SbTaTi<sub>2</sub> (P4<sub>2</sub>/mmc), neutral antisite Ti on the Sb sublattice, 32-atom cell, chemical potentials of the pure elements by rev-vdW-DF2 (remark: doubtful: it includes the strain energy of another functional's geometry) → ΔE<sub>f</sub> 0.50 eV
MgPt<sub>2</sub>Sc<sub>3</sub> (Pmc2<sub>1</sub>), substitutional Zr on the Sc site (site 1 of 3), substitution level 1/12 by DFT (PBEsol) → electronic density of states near the Fermi level (within about 0.4 eV) 0.817 states/eV per atom
kesterite Cu2ZnGeS4 (I-4), B substituting for Cu (site 1 of 2), 1 in 8 by r²SCAN+rVV10 → calculated maximum gap around the Fermi energy 0.751 eV, calculated highest occupied to lowest unoccupied eigenvalue gap 0.751 eV [expt.: undoped Cu2ZnGeS4 (I-4): band gap = 2.25 eV (single crystal, spectroscopic ellipsometry at room temperature)]
AsCaMg<sub>2</sub>Sb (P3m1) by HSE06 hybrid DFT → a-axis length 4.506 Å, unit-cell edge length c 7.350 Å, ρ<sub>calc</sub> 3.667 g cm⁻³, mean NN distance 2.809 Å, avg. distance from Sb to its 4 NNs 2.821 Å
HKSn (Ama2), (100)-oriented surface, thickness t = 9.3 Å by DFT-LDA → calculated band-gap energy 0.31 eV
In<sub>3</sub>N<sub>6</sub>Sc<sub>2</sub>Y (Pmm2), substitutional Cd on the In site (site 1 of 3), substitution level 1/6 by DFT (PBEsol) → energy of substitution 1.60 eV
Y6RuO12 (R-3) by DFT (PBEsol) → electronic density of states near the Fermi level (within about 0.4 eV) 0.242 states/eV per atom, degree of spin polarisation around E<sub>F</sub> 81.69 %, maximum local spin moment 1.131 μB
AsBa<sub>2</sub>Mg<sub>2</sub>OP (Cmcm) by SevenNet-l3i5 (machine-learned potential) → transverse elastic wave velocity in the polycrystal 2.422 km/s, Debye temperature from elastic constants 276.8 K
Ir<sub>2</sub>LaSbSn (P4/nmm), (100)-oriented surface, thickness t = 8.8 Å by DFT (PBEsol) → surface energy σ 1.11 J/m^2
FeLa<sub>2</sub>LiO<sub>6</sub> (R-3), substitutional Hf on the La site, substitution level 1/8 by optB88-vdW+U (remark: not the ground state) → net μ<sub>spin</sub> per cell 11 μB, maximum local spin moment 2.828 μB
GaTi<sub>3</sub> (Pm-3m) by DFT-LDA (remark: doubtful: it includes the strain energy of another functional's geometry) → formation energy per atom -0.36 eV per atom
NdRh₂Ge₂(100) (No. 139), 8.2 Å film by DFT (PBEsol) → magnetization M 0.70 μB per atom
Mo2SSe2Te (Cm), sheet, 3 layers by HISS → calculated band-gap energy 1.39 eV
CaCuSb (P6<sub>3</sub>/mmc), neutral Cu-site vacancy, 24-site supercell by DFT (PBEsol) → electronic density of states near the Fermi level (within about 0.4 eV) 0.190 states/eV per atom
Ca<sub>3</sub>Co<sub>4</sub>Ga<sub>2</sub> (C2/m) by DFT (PBEsol) → average volume per atom 18.1 A^3/atom
CuNi (P6<sub>3</sub>/mmc), (10-10)-oriented surface, thickness t = 6.4 Å by r2SCAN meta-GGA → electronic density of states near the Fermi level (within about 0.2 eV) 0.665 states/eV per atom, degree of spin polarisation around E<sub>F</sub> -49.65 %, maximum local spin moment 0.762 μB
PtPdTe2Se2 (P21/c) by r2SCAN meta-GGA → formation energy per atom -0.24 eV per atom
Ta2Nb2Mn (I4/mmm), (110) surface, 8.9 Å film by r²SCAN+rVV10 → surface energy σ 2.81 J/m^2
PdNi2B (Cmcm), (010) surface, 8.3 Å film by DFT (PBEsol) → calculated band-gap energy 0.00 eV
Ge<sub>4</sub>SiSn (P1) by SCAN → electronic density of states near the Fermi level (within about 0.4 eV) 0.041 states/eV per atom
Ca<sub>3</sub>O<sub>9</sub>ScTi<sub>2</sub> (P-3m1) by HSE06 hybrid DFT → calculated band-gap energy 0.00 eV
HfS2 (R-3m), sheet, 3 layers by r²SCAN+D3(BJ) → average electron effective mass 0.44 mₑ
Cl<sub>2</sub>PtS<sub>2</sub> (C2/m), sheet, 2L by r²SCAN+D3(BJ) → cleaving energy 0.30 J/m^2
CuIrNiS<sub>4</sub> (Imma), substitutional Mn on the Ni site, substitution level 1/4 by PET-OMat-S (machine-learned potential) → energy of substitution -0.94 eV
PdRu<sub>5</sub>Zr<sub>6</sub> (Immm), (001)-oriented surface, thickness t = 13.8 Å by vdW-DF3-opt2 → electronic density of states near the Fermi level (within about 0.2 eV) 0.668 states/eV per atom
RhSn<sub>2</sub>, (101) film, thickness ≈ 11 Å by DFT (PBEsol) → a-axis length 6.402 Å, b 8.554 Å, mean NN distance 2.702 Å, vertical distance between the top and bottom atoms 9.139 Å
Pd11Au4In9 (Cmmm), neutral In vacancy (10-fold site), 48-atom cell, from the pure elements by r2SCAN meta-GGA → ΔE<sub>f</sub> 1.07 eV
CuGeHfSi (P4/nmm), (101)-oriented surface, thickness t = 10.3 Å by DFT (PBEsol) → surface energy σ 1.92 J/m^2
Al7BSb8 (Imm2) by DFT (PBEsol) → formation energy per atom 0.09 eV per atom
AgPtY<sub>2</sub> (P4/mmm) by WC (remark: doubtful: it includes the strain energy of another functional's geometry) → formation energy per atom -0.79 eV per atom
Rh2Au3Zn4 (P-3m1), neutral Rh-on-Au antisite (next to 6 Rh and 8 Zn), 36-atom cell, from the pure elements by HSE06 hybrid DFT (remark: doubtful: it includes the strain energy of another functional's geometry) → ΔE<sub>f</sub> -0.73 eV
AsFr<sub>3</sub> (P6<sub>3</sub>/mmc), (0001)-oriented surface, thickness t = 17.0 Å by r2SCAN meta-GGA → surface energy σ 0.15 J/m^2